DFT results

| compound | space group | functional | remark | result | lab value |
|---|---|---|---|---|---|
| cubic indium arsenide | Pa-3 | PET-MAD-S 1.6+D3(BJ) (machine-learned potential) | without LO-TO splitting | highest Γ-point phonon frequency 219 cm-1 | InAs (F-43m): highest zone-centre phonon 215 cm⁻¹ (polycrystal, far-infrared reflectivity) |
| orthorhombic BiLiRb2 | Cmcm | vdW-DF-C09 | - | V/N 39.7 A^3/atom | - |